Calculated properties

formula & symmetry & case & functional & remark & result & measured \\
\hline
Ti5Fe4Ir & P4/mmm & - & DFT (r2SCAN) & doubtful & shear sound speed (polycrystalline) 3.032 km s⁻¹; elastic-constant Debye temperature TD 411.8 K & - \\
tetragonal Al2 Lu1 Pt2 & P4/nmm & -2% uniaxial strain along [110] & DFT (r2SCAN) & - & lattice constant a 4.046 angstrom; unit-cell parameter c 10.77 angstrom; density 11.67 g/cm3; ⟨dNN⟩ 2.585 angstrom; smallest first-neighbour distance of aluminum 2.434 angstrom; longest Al–X distance (X = first-shell neighbor) 2.529 angstrom & - \\
tetragonal Bi1 In4 Te3 & I4/mmm & - & DFT (r2SCAN) & - & formation energy from the elements -0.3 eV atom⁻¹ & - \\
triclinic Cu1 I6 Na1 & P-1 & - & DFT (r2SCAN) & - & shear sound speed (polycrystalline) 0.970 km s⁻¹; elastic-constant Debye temperature TD 91.85 K & - \\
monoclinic Al1 Ca2 O6 Rh1 & C2/m & - & DFT (r2SCAN) & - & formation energy from the elements -2.5 eV atom⁻¹ & - \\
A-type Y2O3 & P-3m1 & -3% uniaxial strain along [11-20] & DFT (LDA) & - & calculated E_gap 4.1 eV & unstrained Y2O3 (Ia-3): band gap = 5.6 eV (approximate) \\
orthorhombic Mn2 N1 & Pbcn & spins alternating (100) planes & DFT-PBEsol & - & density 7.772 g/cm3; ⟨dNN⟩ 1.857 angstrom & Mn2 N1 (phase not stated): density = 6.51 g/cm³ (X-ray) \\
tetragonal Al2 Ti1 & I4_1/amd & +0.75% biaxial strain in the (001) plane & PBEsol+DMFT & - & largest screened d-shell local moment in the paramagnetic phase 0.090 μ_B; max. instantaneous d moment 1.650 μ_B; quasiparticle mass enhancement 1/Z 1.149 & - \\
monoclinic Al5 Co1 Cu4 & C2/m & - & DFT (LDA) & doubtful: it includes the strain energy of another functional's geometry & formation energy from the elements -0.3 eV atom⁻¹ & - \\
monoclinic Hf1 O1 Sn2 Ti5 & Cm & on the lattice of Ti5CrSn2O & hybrid DFT (HSE06) & - & calculated E_gap 0.0 eV & - \\
Sr4CoAg3 & R-3m & - & DFT-PBEsol & not the ground state & shear sound speed (polycrystalline) 1.716 km s⁻¹; elastic-constant Debye temperature TD 190.3 K & - \\
SrPb2Te3 & P-3m1 & on the lattice of SrSn2Te3 & PET-OMat-S (machine-learned potential) & - & c44 36.31 GPa; νH 0.287; longitudinal sound velocity vl (polycrystalline) 3.157 km s⁻¹; shear sound speed (polycrystalline) 1.725 km s⁻¹; elastic-constant Debye temperature TD 175.3 K & - \\
monoclinic Ba2 O6 Pb1 Zr1 & C2/m & - & hybrid DFT (HSE06) & - & calculated E_gap 3.7 eV & - \\
orthorhombic Ca3 O1 Si1 & Imma & +1% uniaxial strain along [010], other dimensions held & SOGGA & - & energy difference ΔE with respect to the unstrained lattice 0.702 meV atom⁻¹; uniaxial normal stress (compression negative) 1.273 GPa & - \\
triclinic C4H6N2Te4 & P-1 & at 1 GPa & HSE06+D3 & - & calculated minimum direct band gap 1.385 eV & - \\
PuCoC2 & Amm2 & - & DFT-PBEsol & - & lowest zone-center optical phonon frequency (negative if imaginary) 170.5 1/cm & - \\
ZrAl3-type MnPd3 & - & -2% biaxial strain in the (100) plane & DFT (r2SCAN) & - & D(E) averaged from about 0.2 eV below to about 0.2 eV above EF 0.703 states/eV per atom; spin polarisation near the Fermi level -27.28 %; largest local magnetic moment (spin contribution) 4.170 μ_B; energy difference ΔE with respect to the unstrained lattice 6.137 meV atom⁻¹; mean biaxial stress (tension positive) -3.527 GPa & unstrained MnPd3 (tetragonal, I4/mmm): ordered moment = 4.1 μB (for Mn, 77 K) \\
cubic Cu1 Ta1 W2 & Fm-3m & - & DFT (r2SCAN) & - & density 16.39 g/cm3; ⟨dNN⟩ 2.721 angstrom; lattice constant a 6.284 angstrom; mean bond length between the Cu site and its 8 nearest neighbours 2.721 angstrom & - \\
SrRuO3 & I4/mcm & +2.4% biaxial strain in the (100) plane & PET-OMat-S (machine-learned potential) & - & energy difference ΔE with respect to the unstrained lattice 10.79 meV atom⁻¹; mean biaxial stress (tension positive) 5.690 GPa & - \\
tetragonal Al1 Rh5 Zn4 & P4/mmm & - & DFT-PBEsol & - & c33 284.5 GPa; c44 119.9 GPa; νH 0.301; longitudinal sound velocity vl (polycrystalline) 5.671 km s⁻¹; shear sound speed (polycrystalline) 3.023 km s⁻¹; elastic-constant Debye temperature TD 426.4 K & - \\
tetragonal Cu3 Pt2 & I4/mmm & - & hybrid DFT (HSE06) & - & calculated E_gap 0.0 eV & - \\
trigonal Mo4 S2 Se5 Te1 & P3m1 & - & GFN1-xTB (tight binding) & doubtful: it relaxed to a cell whose proportions differ from the given one's by over 8% & c13 12.62 GPa; c33 88.51 GPa; c44 7.62 GPa; νH 0.283 & - \\
tetragonal Ga4 P3 Sb1 & I-42m & - & DFT-PBEsol & - & median optical transition energy E_med 3.819 eV & - \\
orthorhombic As1 Pd2 & Cmc2_1 & -3.6% biaxial strain in the (001) plane & DFT (r2SCAN) & - & V/N 15 Å³ per atom & unstrained As1 Pd2 (Cmc21): volume = 14.98 Å³/atom (diffraction) \\